Simulation summary

vacancy-ordered layered perovskite cesium bismuth bromide | HSE06+D3 | lattice constant a: 7.865 Å | lattice constant c: 9.756 Å; vs measured: a = 7.967, c = 9.842 Å (layered vacancy-ordered perovskite, 300 K, powder XRD)
alpha-gallium fluoride | HSE06 | volume: 12 Å³ per atom; vs measured: volume = 11.77 Å³/atom (293 K, diffraction)
chromia (#167), based on the r²SCAN + U crystal structure | G0W0@r2SCAN+U | calculated band gap: 3.9 eV; vs measured: band gap = 3.35 eV
B11 TiAg | r2SCAN+D3 | volume: 17 Å³ per atom; vs measured: TiAg (P4/mmm): volume = 17.17 Å³/atom (diffraction)